Q: What does HSE06 hybrid DFT give for Mo3As2P (P-62c, #190)?
A: The N(E) within ~0.4 eV of E_F is 0.325 states/eV per atom, the G_VRH is 136.1 GPa, the Young's modulus (Voigt–Reuss–Hill average) is 339.6 GPa, the maximum phonon frequency at Γ (simulation cell) is 381.7 1/cm, the formation energy referenced to the P-6m2 phases of MoP and MoAs is 20.92 meV atom⁻¹ and the VRH Poisson's ratio is 0.247.

Task: estimate the AM05 result for Hf4Si3Ge (Pm, #6).
Answer: N(E) within ~0.4 eV of E_F 0.270 states/eV per atom and formation energy referenced to the Pnma phases of HfSi and HfGe 5.519 meV atom⁻¹

Q: What does r2SCAN+D3(BJ) give for the Ti-Au compound TiAu3 (R-3m, #166)?
A: The N(E) within ~0.4 eV of E_F is 0.935 states/eV per atom, the spin polarization ratio near the Fermi energy is 46.87 % and the largest local magnetic moment (spin contribution) is 1.443 Bohr magnetons.

Q: What does mBEEF give for the Ta-V compound Ta5V (P2/m, #10)?
A: The N(E) within ~0.4 eV of E_F is 1.382 states/eV per atom.

Q: What does DFT (PBEsol) give for the Mn-Ga compound MnGa4 (Im-3m, #229)?
A: The N(E) within ~0.4 eV of E_F is 0.413 states/eV per atom and the largest local magnetic moment (spin contribution) is 1.043 Bohr magnetons.
As measured, MnGa4 (Im-3m) has an ordered moment of 0.8 μB (cubic PtHg4 type, for Mn, 1.5 K, neutron powder diffraction).

Task: estimate the vdW-DF3-opt2 result for the Ba-Sr-Mg compound BaSr3Mg4 (Im-3m, #229).
Answer: N(E) within ~0.4 eV of E_F 0.899 states/eV per atom and formation energy referenced to the Pmma phases of BaMg and SrMg 5.343 meV atom⁻¹

Q: What does r2SCAN meta-GGA give for the Zr-Fe-Ni-Co compound Zr8FeNiCo2 (P422, #89)?
A: The N(E) within ~0.4 eV of E_F is 1.050 states/eV per atom, the maximum phonon frequency at Γ (simulation cell) is 246.4 1/cm and the formation energy referenced to the I422 phases of Zr4FeCo and Zr4NiCo is 5.120 meV atom⁻¹.

Q: What does rVV10 give for manganese vanadium selenide (MnV3Se8) (P-3m1, #164)?
A: The N(E) within ~0.4 eV of E_F is 0.639 states/eV per atom, the spin polarization ratio near the Fermi energy is 55.16 %, the G_VRH is 22.04 GPa, the Young's modulus (Voigt–Reuss–Hill average) is 56.09 GPa, the C11 is 102.2 GPa and the C12 is 29.05 GPa.

Task: estimate the r2SCAN meta-GGA result for barium platinum gold arsenide (Ba3Pt2AuAs3) (R32, #155).
Answer: N(E) within ~0.4 eV of E_F 0.394 states/eV per atom and maximum phonon frequency at Γ (simulation cell) 205.1 1/cm

Task: estimate the DFT-LDA result for magnesium molybdenum selenide (MgMoSe4) (P2/c, #13).
Answer: N(E) within ~0.4 eV of E_F 0.490 states/eV per atom

Task: estimate the HSE06 hybrid DFT result for zirconium aluminum gallium carbide (Zr6Al2GaC3) (C2/m, #12) (-3% biaxial strain parallel to (001)).
Answer: N(E) within ~0.4 eV of E_F 0.299 states/eV per atom, energy relative to the unstrained structure 32.18 meV atom⁻¹ and direction-averaged in-plane stress σ_ip (positive for tension) -10.42 GPa

Q: What does rMS-RPBEl give for iron cobalt nickel boride (FeCo2NiB2) (Fmm2, #42)?
A: The N(E) within ~0.4 eV of E_F is 0.657 states/eV per atom, the spin polarization ratio near the Fermi energy is -55.44 % and the largest local magnetic moment (spin contribution) is 2.414 Bohr magnetons.

Task: estimate the r2SCAN+SOC result for the Mg-Zr-Pd compound MgZrPd2 (I4/mmm, #139).
Answer: N(E) within ~0.4 eV of E_F 0.614 states/eV per atom

Task: estimate the DFT (PBEsol) result for Ti2MoWGe4Si4 (C222, #21).
Answer: N(E) within ~0.4 eV of E_F 0.408 states/eV per atom, G_VRH 108.8 GPa, Young's modulus (Voigt–Reuss–Hill average) 268.0 GPa, maximum phonon frequency at Γ (simulation cell) 395.5 1/cm, formation energy referenced to the F222 phases of TiWGe2Si2 and TiMoGe2Si2 -0.268 meV atom⁻¹ and VRH Poisson's ratio 0.232

Task: estimate the optB86b-vdW result for strontium manganese oxide (Sr2MnO3) (Immm, #71).
Answer: N(E) within ~0.4 eV of E_F 0.166 states/eV per atom, spin polarization ratio near the Fermi energy -24.87 % and largest local magnetic moment (spin contribution) 3.126 Bohr magnetons

Task: estimate the BEEF-vdW result for Ti4V4C3N (I4mm, #107).
Answer: N(E) within ~0.4 eV of E_F 0.718 states/eV per atom

Q: What does HSE06 hybrid DFT give for scandium tin oxide (ScSnO2) (C2/m, #12)?
A: The N(E) within ~0.4 eV of E_F is 0.102 states/eV per atom.

Task: estimate the HSE06 hybrid DFT result for BaSrPdO2Se (I4/mmm, #139).
Answer: N(E) within ~0.4 eV of E_F 0.185 states/eV per atom, G_VRH 36.58 GPa, Young's modulus (Voigt–Reuss–Hill average) 94.11 GPa, C11 169.5 GPa, C12 78.34 GPa and C13 25.36 GPa

Q: What does WC give for Mn2FeAl (P4/mmm)?
A: The N(E) within ~0.4 eV of E_F is 0.914 states/eV per atom, the spin polarization ratio near the Fermi energy is 8.78 % and the largest local magnetic moment (spin contribution) is 1.775 Bohr magnetons.

Q: What does DFT-LDA give for Mo2RuIr5Al4 (I4/mmm) (+1.6% uniaxial strain along [100])?
A: The N(E) within ~0.4 eV of E_F is 0.328 states/eV per atom.

Q: What does SOGGA give for In2Sc3P2N3 (C2/m)?
A: The N(E) within ~0.4 eV of E_F is 0.198 states/eV per atom.

Q: What does r2SCAN meta-GGA give for B2 ScAg?
A: The N(E) within ~0.4 eV of E_F is 0.830 states/eV per atom.

Q: What does TM give for chromium telluride (CrTe2) (Pa-3, #205)?
A: The N(E) within ~0.4 eV of E_F is 0.540 states/eV per atom, the spin polarization ratio near the Fermi energy is 6.75 % and the largest local magnetic moment (spin contribution) is 2.697 Bohr magnetons.

Q: What does WC give for the Ti-Zn-Al compound Ti2ZnAl3 (P63/mmc, #194)?
A: The N(E) within ~0.4 eV of E_F is 0.670 states/eV per atom.

Task: estimate the MS-B86bl result for copper carbide (Cu3C) (R-3c, #167).
Answer: N(E) within ~0.4 eV of E_F 0.487 states/eV per atom

Task: estimate the HSE06 hybrid DFT result for scandium cobalt iridium boride (ScCoIr2B2) (Cccm, #66) ((010) in-plane biaxial strain of +2%, no out-of-plane cell relaxation) (remark: doubtful: the differences between the cells may be largely numerical noise or rounding).
Answer: N(E) within ~0.4 eV of E_F 0.247 states/eV per atom

Task: estimate the optB88-vdW result for the Ta-Rh-Ni-Mn compound TaRhNiMn (I-4m2, #119).
Answer: N(E) within ~0.4 eV of E_F 0.848 states/eV per atom and largest local magnetic moment (spin contribution) 2.258 Bohr magnetons

Q: What does DFT (PBEsol) give for Sn3Si2Ge2C3 (Cm, #8)?
A: The N(E) within ~0.4 eV of E_F is 0.193 states/eV per atom and the maximum phonon frequency at Γ (simulation cell) is 735.3 1/cm.

Q: What does r2SCAN meta-GGA give for Ta6SeS (Pm-3, #200)?
A: The N(E) within ~0.4 eV of E_F is 0.455 states/eV per atom and the maximum phonon frequency at Γ (simulation cell) is 253.1 1/cm.

Q: What does mBEEF give for the Rh-Sn-Pb compound Rh10SnPb (C2/m, #12)?
A: The N(E) within ~0.4 eV of E_F is 1.091 states/eV per atom.

Q: What does DFT (PBEsol) give for Cd7S2Se2Te3 (C2/m, #12)?
A: The N(E) within ~0.4 eV of E_F is 0.246 states/eV per atom.

Q: What does DFT (PBEsol) give for scandium gallium silicide (Sc4Ga3Si5) (Cm, #8)?
A: The N(E) within ~0.4 eV of E_F is 0.473 states/eV per atom.